First-principles data

PBE gives TaTiO4 in Cmmm (-1.5% biaxial strain in the (100) plane) a net spin moment of 0.11 μ_B/atom.
PBE gives Eu₂AgCuSb₂ in P6̄m2 a net spin moment of 2.34 μ_B/atom.
WC predicts that L10 MnGa in P4/mmm has a net spin moment of 1.24 μ_B/atom.
LDA gives VCl₃ in R3̄ (+1.5% isotropic strain within the (0001) plane) (remark: not the ground state) a net spin moment of 0.00 μ_B/atom.
rSCAN gives VReS₃Se in P3m1 a net spin moment of 0.23 μ_B/atom.
r²SCAN predicts that TiCo2Ni in P4/mmm (-1.6% biaxial strain in the (100) plane) (remark: doubtful) has a net spin moment of 0.45 μ_B/atom.
optB88-vdW predicts that SrTi2HfO6 in R32 (at 6 GPa) has a net spin moment of 0.13 μ_B/atom.
PBE predicts that VFe₂Be in Fm3̄m has a net spin moment of 0.21 μ_B/atom.
RPBE predicts that Fe₃Co₂Cu₇ in P4̄m2 has a net spin moment of 0.95 μ_B/atom.
revTPSS gives AgCrS₂ in R3m a net spin moment of 0.75 μ_B/atom.
PBE+D3(BJ) gives Ti₂VSe₃Te₃ in P3m1 (at the lattice parameters of Hf₂VSe₃Te₃) a net spin moment of 0.13 μ_B/atom.
PW91 gives WCo₂ in P3̄m1 (at the lattice parameters of WMo₂) a net spin moment of 0.76 μ_B/atom.
PBE+U predicts that AlB2-type HoB₂ (-2% isotropic strain within the (0001) plane) has a net spin moment of 1.37 μ_B/atom. When unstrained HoB2 (P6/mmm) is measured, the saturation moment per atom is 3.003 μB (single crystal, 2 K, SQUID magnetization at 5 T along the easy axis).
rSCAN predicts that Ba2HfMnO6 in P4/mmm (remark: not the ground state) has a net spin moment of 0.32 μ_B/atom.
LDA gives CoCuAg₂ in P4/mmm a net spin moment of 0.40 μ_B/atom.
TPSS gives CuAu-type NiPt a net spin moment of 0.56 μ_B/atom. Experiment gives NiPt (disordered, Fm-3m) a saturation moment per atom of 0.25 μB (disordered, vibrating sample magnetometer).